r2SCAN gives Na3AlB2O6 (space group P-3) an average volume per atom of 10.4 A^3/atom. r2SCAN+U gives V2MnO5 (space group Cc) an average volume per atom of 10.5 A^3/atom. PBE0 predicts that Sc2Be3F12 (space group R-3c) has an average volume per atom of 15.2 A^3/atom. r2SCAN+U gives Au2Ni2Cu3O8 (space group P-1) an average volume per atom of 13.1 A^3/atom. r2SCAN gives SiOBr2 (space group P-4) an average volume per atom of 32.8 A^3/atom. PBE gives GeAs2O4F2 (space group P-1) an average volume per atom of 19.4 A^3/atom. r2SCAN gives CrRbCsO4 (space group P3m1) an average volume per atom of 20.6 A^3/atom. PBE predicts that ZnNaGe (space group P63/mmc) has an average volume per atom of 20.1 A^3/atom. r2SCAN gives Ca2ZnBi2 (space group Pmmn) an average volume per atom of 29.9 A^3/atom. rev-vdW-DF2 gives ErSI (space group Pmmn) an average volume per atom of 33.0 A^3/atom. r2SCAN gives SrPb2TeO6 (space group R-3) an average volume per atom of 15.5 A^3/atom. r2SCAN predicts that Au3Ho (space group Pmmn) has an average volume per atom of 19.6 A^3/atom. r2SCAN+rVV10 predicts that NiCoO3 (space group R-3) has an average volume per atom of 8.7 A^3/atom. PBE predicts that Sm2RhAu (space group Fm-3m) has an average volume per atom of 23.1 A^3/atom. r2SCAN gives NiCuRbF6 (space group Imma) an average volume per atom of 14.2 A^3/atom. rev-vdW-DF2 gives ThSe3 (space group P21/m) an average volume per atom of 28.9 A^3/atom. r2SCANh predicts that RaTiO3 (space group R3m) has an average volume per atom of 13.8 A^3/atom. r2SCAN gives LiGdIn (space group P63/mmc) an average volume per atom of 24.4 A^3/atom. r2SCAN+U gives Mn2YCaO6 (space group Pmc21) an average volume per atom of 10.8 A^3/atom. r2SCAN predicts that SrLaZn2 (space group Fm-3m) has an average volume per atom of 27.6 A^3/atom. PBE gives C15 ZrV2 (space group Fd-3m) an average volume per atom of 16.6 A^3/atom. In the lab, ZrV2 (Fd-3m) shows a volume of 17.01 Å³/atom (diffraction). r2SCAN predicts that CuPN2 (space group I-42d) has an average volume per atom of 9.6 A^3/atom. r2SCAN+D3 predicts that Al5Y3C6 (space group P3m1) has an average volume per atom of 13.1 A^3/atom. r2SCAN gives Co2YAs2 (space group I4/mmm) an average volume per atom of 15.7 A^3/atom. r2SCAN+rVV10 gives BiScO2Cl2 (space group P4mm) an average volume per atom of 17.2 A^3/atom. r2SCAN+rVV10 predicts that Li2BaGa2 (space group I4/mmm) has an average volume per atom of 23.7 A^3/atom. r2SCAN+U+rVV10 gives NiRbBr3 (space group P63/mmc) an average volume per atom of 28.4 A^3/atom. In the lab, NiRbBr3 (P63/mmc) shows a volume of 28.40 Å³/atom (diffraction). PBE gives CuLa2SbS5 (space group Ima2) an average volume per atom of 21.7 A^3/atom. r2SCAN+rVV10 predicts that RbHgScF6 (space group Pmmm) (no spin) has an average volume per atom of 17.9 A^3/atom. PBE gives Ta2ScB6 (space group P6/mmm) an average volume per atom of 9.4 A^3/atom. r2SCAN gives YSi (space group Pnma) an average volume per atom of 21.7 A^3/atom. r2SCAN+rVV10 gives Ir2BiSbS2 (space group P21) an average volume per atom of 19.0 A^3/atom.